First-principles data

PBEsol run on YLaGeN2O2 (space group P3m1, no. 156) finished: cell volume per atom = 16.6 Å3/atom
PBEsol run on Te (space group P3_121, no. 152) (remark: doubtful: it relaxed to a cell whose proportions differ from the given one's by over 8%) finished: cell volume per atom = 31.7 Å3/atom [experiment: volume = 33.77 Å³/atom (diffraction)]
EAM (force field) run on AlCu6Co (space group P4/mmm, no. 123) finished: cell volume per atom = 12.4 Å3/atom
r2SCAN run on ordered Ta0.25Nb0.75As0.25P0.75 (space group Cm, no. 8), pressurized to 15 GPa finished: cell volume per atom = 15.2 Å3/atom
PBEsol run on ordered Ta0.25Nb0.75AsSe (space group C2, no. 5) finished: cell volume per atom = 18.4 Å3/atom
MACE-MPA-0 (machine-learned potential) run on Ni2PtCoSi4 (space group I4mm, no. 107), (001)-plane biaxial strain: -2.4% finished: cell volume per atom = 12.2 Å3/atom
PBEsol run on Al6CuPtIr (space group P4mm, no. 99) finished: cell volume per atom = 16.8 Å3/atom
PBEsol run on WVSiC3 (space group P3m1, no. 156) finished: cell volume per atom = 11.4 Å3/atom